Computed values

inverse spinel Mg2TiO4 (space group Imma), +3% biaxial strain in the (001) plane, other dimensions held by PBEsol -> electron band mass 1.61 mₑ
HfIrSb (space group P-42m) by PET-OMat-S (machine-learned potential) -> transverse sound velocity vt of the polycrystalline aggregate 2.227 km/s, Debye temperature from elastic constants 265.9 K
P8Se11O (space group P1, No. 1) by MACE-MPA-0+D3(BJ) (machine-learned potential) -> formation enthalpy -0.11 eV/atom
VSi2 (space group I4/mmm, No. 139) by r2SCAN -> density of electronic states g(E) within roughly 0.2 eV on either side of the Fermi level 0.378 states/eV per atom, average Fermi velocity 5.409 10⁵ m/s, Hill shear modulus 138.7 GPa, Hill-averaged Young's modulus 333.2 GPa, elastic constant C11 258.2 GPa, elastic constant C12 176.6 GPa [experiment: VSi2 (P6222): shear modulus = 147.9 GPa (single crystal, Hill average of measured single-crystal elastic constants), Young's modulus = 342.6 GPa (single crystal, Hill average of measured single-crystal elastic constants)]
CsSnH (space group P2_1/m, No. 11) by r2SCAN -> softest optical mode frequency at q = 0 (negative if unstable) 46.77 cm-1
NiAg (space group Pmma), spins alternating (100) planes by PBEsol -> spin polarisation of the electronic states near the Fermi level -29.93 %, E − E(FM start) 0.00 meV per Ni atom
ScV2B6 (space group P6/mmm, No. 191), P6/mmm order with 42% unlike pairs by PBEsol -> volume 8.3 Å³/atom
Cs2Rb2AuBr2Cl (space group P2/m) by vdW-DF3-opt2 -> formation enthalpy -1.60 eV/atom
CoMn3 (space group P4/nmm, No. 129) by r²SCAN+rVV10 (remark: doubtful) -> net magnetization 0.91 μ_B/atom
YPtSn (space group F-43m) by r2SCAN -> volume 24.2 Å³/atom
Pb2BiNbO6 (space group C2/m) by HSE06 -> theoretical direct gap Eg,dir 2.846 eV
CaCu5AlGa (space group Cmcm, No. 63) by PET-OMat-S (machine-learned potential) (remark: without LO-TO splitting) -> highest Γ-point phonon frequency 301 cm-1